DFT-PBEsol predicts that ilmenite cadmium metastannate [R-3, #148] (+1.5% uniaxial strain along [11-20], other dimensions held) (remark: without LO-TO splitting) has a top optical phonon of 584 cm⁻¹.

PET-MAD-S 1.6 (machine-learned potential) predicts that CuNbO₃ [C2/m, #12] has a volume of 13.6 Å³ per atom. When CuNbO3 (C2/m) is measured, the volume is 13.54 Å³/atom (diffraction).

DFT-PBEsol predicts that CaLaPdZn [Amm2, #38] has a Poisson's ratio (Hill average) of 0.355, a longitudinal speed of sound in a polycrystal of 3.544 km/s, a transverse speed of sound in a polycrystal of 1.682 km/s and an elastic Debye temperature of 193.4 K.

DFT-PBEsol predicts that ordered In₀.₅Al₀.₅BN₂ [I-4, #82] has a lowest optical phonon at the zone centre (negative if imaginary) of 250.1 cm⁻¹, a mean electronic relative permittivity of 5.855, a long-wavelength refractive index (mean over directions) of 2.420 and a birefringence (extraordinary less ordinary index) of -0.038.

HISS predicts that Mg₂PtSi [P6₃/mmc, #194] (on the lattice of Mg2PtAl) has a density of states within about 0.2 eV of the Fermi level of 0.158 states/eV per atom.

optPBE-vdW predicts that scheelite-type yttrium vanadate has a volume of 12.1 Å³ per atom. In experiments on YVO4 (I41/amd), the volume is 13.28 Å³/atom (diffraction).

DFT-PBEsol predicts that wurtzite gallium(III) phosphide (+1.5% biaxial strain in the (10-10) plane) has an energy relative to the unstrained cell of 5.112 meV/atom and a mean in-plane stress, positive in tension of 2.661 GPa.

LAK predicts that CuMoTi [P4/nmm, #129] (+0.75% biaxial strain in the (100) plane) has a density of states within about 0.2 eV of the Fermi level of 0.471 states/eV per atom.